1. LaCN2Cl (P21/m): DFT-PBEsol volume 15.5 Å³/atom; vs measured: volume 15.92 Å³/atom (diffraction)
2. Bi2GeO5 (Cmc21, #36), +1.5% biaxial strain in the (100) plane: DFT-PBEsol computed band gap 2.18 eV; vs measured: Bi2GeO5 (orthorhombic, Cmc21): optical gap 3.35 eV (powder, nanostructure, from absorption edge near 370 nm, nanosheet microflowers, UV-vis diffuse reflectance)
3. Cd5ZnSeS3Te2 (Cm, #8): DFT-r2SCAN (remark: without LO-TO splitting) highest zone-center phonon frequency 290 cm-1
4. Ca2FeN2 (C2/m, #12): DFT-r2SCAN (remark: not the ground state) formation energy -0.82 eV/atom
5. GaAl2P3 (Imm2, #44): PBEsol+D3(BJ) computed band gap 1.47 eV
6. half-Heusler TiFeTe: DD-r2SCANH computed smallest direct gap 2.078 eV
7. ZnHgO2 (C2/c): DFT-PBEsol formation energy -0.84 eV/atom
8. Sr3Y4O9 (R3, #146): BLYP (remark: doubtful) hole mass (harmonic mean over directions) 1.924 m_e
9. Na2MgZnSTe2 (Cm): rSCAN computed band gap 2.44 eV
10. Zr2NbVN4 (P3m1, #156): DFT-r2SCAN lattice constant a 3.035 Å, lattice constant c 10.85 Å, density 7.331 g/cm³, mean distance to the nearest neighbour 2.189 Å
11. LuTaC2 (R-3m): HSE12 density of states within about 0.2 eV of the Fermi level 0.095 states/eV per atom
12. TaSi2 (Cmcm, #63): DFT-r2SCAN density of states within about 0.2 eV of the Fermi level 0.369 states/eV per atom